Hf$_2$TiC$_3$ in P$\bar{3}$m1 / r2SCAN / ΔE$_f$: -1.07 eV per atom
rock-salt rubidium iodide in Fm$\bar{3}$m, under 2 GPa / PBEsol (remark: without LO-TO splitting) / highest optical phonon frequency at Γ: 98 cm^-1 [expt.: RbI (Fm-3m): highest zone-centre phonon 76 cm⁻¹ (film, far-infrared transmission)]
CuAl2-type AgIn$_2$ / LDA / cell volume per atom: 21.0 Å³/atom [expt.: volume 22.17 Å³/atom (diffraction)]
In$_2$AlSb$_3$ in I$\bar{4}$m2 / HSE06@PBE / theoretical direct gap E$_g$,dir: 0.872 eV
ordered Hf$_{0.5}$Ti$_{0.5}$N in P$\bar{6}$m2 / PBEsol / electron-phonon resistivity at 300 K: 18.0 micro-ohm cm
rock-salt ScN in Fm-3m / PBEsol / cell volume per atom: 11.1 Å³/atom [expt.: volume 10.94 Å³/atom (diffraction)]
Zr$_2$Ni in I4/mcm, under 3 GPa / PBEsol / basal-plane ρ$_e$-ph at room temperature: 59.70 micro-ohm cm / e-ph resistivity at room temperature (I ∥ c): 65.83 micro-ohm cm / electron mean free path at room temperature: 2.443 nm
hafnon (hafnium orthosilicate), under 3 GPa / PBE (remark: doubtful) / harmonic mean of the directional hole effective masses: 2.440 m_e
tetragonal zirconium oxide, ε_[110] = +1%, uniaxial / PET-OMat-S (machine-learned potential) / cell volume per atom: 11.6 Å³/atom [expt.: unstrained ZrO2 (P42/nmc): volume 11.16 Å³/atom (diffraction)]
AlB2-type magnesium diboride / r2SCAN / in-plane ρλ product: 8.727 10⁻¹⁶ Ω m² / c-axis resistivity scaling figure of merit (ρ$_{0λ}$): 10.80 10⁻¹⁶ Ω m² / polycrystalline P-wave velocity: 11.05 km s⁻¹ / transverse acoustic velocity v$_T$ in polycrystalline form: 6.959 km s⁻¹ / Θ$_D$ (elastic): 1075 K [expt.: Debye temperature 1050 K (fitted between 20 and 50 K, from the heat capacity's T³ term, on a powder)]
fluorite-type SrCl2 in Fm-3m / LDA / G$_{VRH}$: 16.59 GPa / aggregate Young's modulus Y (VRH): 44.24 GPa / C$_{11}$: 81.42 GPa / C$_{12}$: 25.59 GPa / C$_{44}$: 11.55 GPa [expt.: shear modulus 14.34 GPa (fluorite, single crystal, 300 K, isotropic Hill average from single-crystal elastic constants, ultrasonic pulse), C11 70.2 GPa (195 K, ultrasonic pulse echo), C12 17.3 GPa (195 K, ultrasonic pulse echo), C44 9.72 GPa (195 K, ultrasonic pulse echo)]
LaCuSb2 in P4/nmm, on the lattice of LaAgSb2 / PBEsol / average nearest-neighbor distance ⟨d$_{NN}$⟩: 2.933 Å / average distance from the Cu site to its 8 nearest neighbors: 2.884 Å
antifluorite dimagnesium silicide, ε_[110] = -1.5%, uniaxial / PBEsol / B$_0$: 59 GPa [expt.: unstrained Mg2Si (Fm-3m): bulk modulus 55 GPa (Voigt average from measured stiffnesses)]
ZrPt2Si2 in I4/mmm / LDA / average DOS within approximately ±0.2 eV of the Fermi level: 0.663 states/eV per atom
fcc iridium in Fm$\bar{3}$m, under +4.5% shear between [001] and [110] / PBE / average DOS within approximately ±0.2 eV of the Fermi level: 0.973 states/eV per atom / average v$_F$: 7.438 10⁵ m/s / ħω_p (directional average): 10.39 eV / ρ × λ (directional average): 3.730 10⁻¹⁶ Ω m² / ΔE vs. the undeformed cell: 23.96 meV atom⁻¹ / stress in shear: 11.77 GPa [expt.: Ir (Fm-3m): product of resistivity and mean free path 3.8 10⁻¹⁶ Ω m² (film, 295 K, by Fuchs' model, Fuchs-Sondheimer fit of resistivity against thickness)]
3R-copper(I) aluminate / PBEsol (remark: doubtful) / C$_{13}$: 94.36 GPa
BeCdSSe in P3m1 / SCAN (remark: doubtful: it includes the strain energy of another functional's geometry) / ΔE$_f$: -0.74 eV per atom
ordered Ga$_{0.5}$Al$_{0.5}$N in I$\bar{4}$2d / PBEsol / C$_{13}$: 152.6 GPa / C$_{33}$: 280.8 GPa / C$_{44}$: 165.5 GPa / polycrystalline Poisson's ratio ν (Hill average): 0.258 / estimated Vickers hardness (empirical correlation): 16.97 GPa / polycrystalline P-wave velocity: 8.523 km s⁻¹
3R-calcium digermanide in R$\bar{3}$m / PBEsol / cell volume per atom: 23.4 Å³/atom
In3P2Sb in I-4m2 / PBEsol / crystallographic density D$_x$: 5.175 g/cm³ / average nearest-neighbor distance ⟨d$_{NN}$⟩: 2.609 Å / lattice constant a: 4.310 Å / cell length c: 18.24 Å / average distance from the Sb site to its 4 nearest neighbors: 2.767 Å
BaSrNBr in P2/m / LDA (VWN) / theoretical band gap: 1.07 eV
TaTiCo$_6$ in P$\bar{6}$m2 / PBE / ΔE$_f$: -0.22 eV per atom
RbYS$_2$ in R$\bar{3}$m, under biaxial strain of +0.8% in the (0001) plane / PBE / theoretical direct gap E$_g$,dir: 2.939 eV
caesium auride in Pm$\bar{3}$m / PET-OMAD-S (machine-learned potential) / polycrystalline P-wave velocity: 1.860 km s⁻¹ / transverse acoustic velocity v$_T$ in polycrystalline form: 1.044 km s⁻¹ / Θ$_D$ (elastic): 104.8 K [expt.: Debye temperature 72 K (CsCl type, from Moessbauer data, at 1 bar, Au-197 Moessbauer)]
wurtzite BeS in P63mc / PBEsol / crystallographic density D$_x$: 2.402 g/cm³ / average nearest-neighbor distance ⟨d$_{NN}$⟩: 2.095 Å / lattice constant a: 3.414 Å / cell length c: 5.628 Å / average distance from the S site to its 4 nearest neighbors: 2.097 Å [expt.: BeS (ZnS type, F-43m): density 2.36 g/cm³]
ordered Sn$_{0.5}$Ge$_{0.5}$O$_2$ in I$\bar{4}$m2, under biaxial strain of -1.5% in the (100) plane / rigid-ion Morse (force field) / cell volume per atom: 11.5 Å³/atom
beta-sodium azide, ε_[11$\bar{2}$0] = +3%, uniaxial / SevenNet-0 (machine-learned potential) / ΔE vs. the undeformed cell: 1.102 meV atom⁻¹ / stress along the uniaxial loading direction (positive for tension): 0.742 GPa
D022 TaGa$_3$ / r2SCAN (remark: doubtful) / ħω_p (directional average): 2.453 eV / Drude ħω_p (ab-plane component): 2.443 eV / bare c-axis plasma frequency ω$_p$,c: 2.472 eV
α-diplatinum silicide / r2SCAN / average DOS within approximately ±0.2 eV of the Fermi level: 0.234 states/eV per atom / average v$_F$: 11.18 10⁵ m/s / ħω_p (directional average): 7.356 eV / Drude ħω_p (ab-plane component): 6.167 eV / bare c-axis plasma frequency ω$_p$,c: 9.288 eV / ρ × λ (directional average): 11.06 10⁻¹⁶ Ω m²
Ta$_2$W$_3$ in R$\bar{3}$m / r2SCAN / ΔE$_f$: -0.12 eV per atom
BeZnS2 in P-4m2, -3.6% uniaxial strain along [100] / LDA / cell volume per atom: 15.8 Å³/atom
RuZr3N4 in I4/mmm / r2SCAN / C$_{33}$: 577.8 GPa / C$_{44}$: 83.74 GPa / polycrystalline Poisson's ratio ν (Hill average): 0.313 / polycrystalline P-wave velocity: 7.357 km s⁻¹ / transverse acoustic velocity v$_T$ in polycrystalline form: 3.835 km s⁻¹ / Θ$_D$ (elastic): 564.6 K